In experiments on TiO2 (P42/mnm), the volume is 10.38 Å³/atom (diffraction). Calculations on TiO2 (space group P6222) with PET-OMat-S (machine-learned potential) yield a cell volume per atom of 20 Å^3/atom.